Calculated properties

* FeSi-type RuGe: DFT-PBE cell volume per atom 15 Å3/atom
* Pb2SnTiS6 (space group No. 38), at a pressure of 4 GPa: PET-MAD-S 1.6 (machine-learned potential) cell volume per atom 23 Å3/atom
* ScAuGa (space group No. 186), biaxial ε∥ = +1.6%, (0001) plane: PET-MAD-S 1.6 (machine-learned potential) cell volume per atom 19 Å3/atom
* NaCa2LaTi4O12 (space group No. 111): MACE-MPA-0 (machine-learned potential) cell volume per atom 12 Å3/atom
* L12 PdNi3 (space group Pm-3m): EAM (force field) cell volume per atom 12 Å3/atom
* Pb3SnTi2O9 (space group No. 25): DFT-PBE cell volume per atom 15 Å3/atom
* delafossite CuAlO2 (space group R-3m): rigid-ion Morse (force field) cell volume per atom 10 Å3/atom; vs lab value: volume = 10.04 Å³/atom (diffraction)
* ordered W0.5Mo0.5Ni (space group No. 25), biaxial ε∥ = +1.6%, (100) plane: DFT-PBEsol cell volume per atom 13 Å3/atom